Within the Hubbard-I limit (on PBEsol, with multiplets scaled to measurement), tetragonal Pb₂TlSm (No. 123) is found to have a height of the empty 4f level above the Fermi level of 0.35 eV and a valence of the lanthanide in the Hubbard-I limit of 3.